DFT results

- columbite-type stannic oxide: DFT (LDA) mean atomic volume 12 A^3/atom [expt.: SnO2 (P42/mnm): volume = 11.91 Å³/atom (diffraction)]
- Zr₂InS₃ (space group P3̄m1), at 1 GPa: DFT (PBE) mean atomic volume 22 A^3/atom
- NdFeSnGe (space group Immm): DFT (PBE) mean atomic volume 21 A^3/atom
- SbB₃N₄ (space group P6̄m2): rev-vdW-DF2 mean atomic volume 11 A^3/atom
- Ga3B3N5As (space group Cm), +0.8% uniaxial strain along [100]: DFT (PBEsol) mean atomic volume 11 A^3/atom
- InGa₃N₂As₂ (space group Pm), +0.75% biaxial strain in the (001) plane: DFT (PBEsol) mean atomic volume 18 A^3/atom
- Gd₂AuGa₇ (space group P4mm): PBE+U mean atomic volume 20 A^3/atom
- WMo₃S₈ (space group Pmm2), at 4.5 GPa: PET-OMAD-S+D3(BJ) (machine-learned potential) mean atomic volume 16 A^3/atom
- RbBiS₂ (space group R3̄m): MACE-MPA-0 (machine-learned potential) mean atomic volume 30 A^3/atom
- InGaPSb (space group R3m), +1.5% biaxial strain in the (0001) plane: PBE+D3(BJ) mean atomic volume 28 A^3/atom
- lead metagermanate (PbGeO₃) (space group Cm), -2% uniaxial strain along [100]: PET-OMAD-S (machine-learned potential) mean atomic volume 15 A^3/atom [expt.: unstrained PbGeO3 (R-3): volume = 17.08 Å³/atom (293 K, diffraction)]
- Zr₃O (space group R3̄c), +0.5% uniaxial strain along [0001]: PET-MAD-S 1.6 (machine-learned potential) mean atomic volume 18 A^3/atom [expt.: unstrained Zr3O (R-3c): volume = 17.83 Å³/atom (diffraction)]
- AlGa₃As₄ (space group Cc): PET-OMAD-S (machine-learned potential) mean atomic volume 23 A^3/atom
- HgZnSSe (space group P3m1): DFT (PBEsol) mean atomic volume 24 A^3/atom
- Sn3S5Se (space group P3m1): DFT (LDA) mean atomic volume 22 A^3/atom
- half-Heusler ScNiBi (space group F-43m): DFT (PBEsol) mean atomic volume 20 A^3/atom
- cubic perovskite BTO, +1% biaxial strain in the (001) plane: MACE-MPA-0 (machine-learned potential) mean atomic volume 13 A^3/atom [expt.: unstrained BaTiO3 (Pm-3m): volume = 12.89 Å³/atom (diffraction)]
- CdZnGa₄O₈ (space group C2/m), +1% biaxial strain in the (001) plane: GFN1-xTB (tight binding) mean atomic volume 12 A^3/atom
- β′-AgZn (space group Pm3̄m), +2.25% uniaxial strain along [110]: MACE-MPA-0 (machine-learned potential) mean atomic volume 16 A^3/atom [expt.: unstrained AgZn (Pm-3m): volume = 15.72 Å³/atom (diffraction)]
- 1T-platinum diselenide: DFT (LDA) mean atomic volume 19 A^3/atom [expt.: volume = 20.18 Å³/atom (diffraction)]
- Cd₅SeTe₄ (space group I4/mmm), +1% uniaxial strain along [110]: SevenNet-l3i5 (machine-learned potential) mean atomic volume 28 A^3/atom
- h-boron nitride (space group P6₃/mmc), +1.5% uniaxial strain along [1-100]: rev-vdW-DF2 mean atomic volume 9 A^3/atom [expt.: unstrained BN (P63/mmc): volume = 9.04 Å³/atom (diffraction)]
- V₃GeN (space group Cmcm), at 7.5 GPa: DFT (PBEsol) mean atomic volume 11 A^3/atom
- Y₆InGaN₈ (space group C2/m), -1.6% uniaxial strain along [010]: DFT (LDA) mean atomic volume 13 A^3/atom
- Al3Co (space group Pm-3m): PET-OMat-S (machine-learned potential) mean atomic volume 14 A^3/atom
- V₃Re (space group P4/mmm): DFT (PBEsol) mean atomic volume 13 A^3/atom
- MgHgSeTe (space group Pmm2): DFT (LDA) mean atomic volume 30 A^3/atom
- Hf₂Ti₃VN₆ (space group Cm), +0.5% uniaxial strain along [001]: DFT (PBEsol) mean atomic volume 10 A^3/atom
- AgAuCd2As2 (space group R3m): DFT (PBE) mean atomic volume 22 A^3/atom
- InAlN2 (space group P4/mmm): DFT (PBEsol) mean atomic volume 11 A^3/atom
- Fe₂Co₂PtNi (space group P4mm), -2.4% biaxial strain in the (001) plane: EAM (force field) mean atomic volume 11 A^3/atom
- Hg₂Cd₂S₃Se (space group P3m1): SevenNet-l3i5 (machine-learned potential) mean atomic volume 28 A^3/atom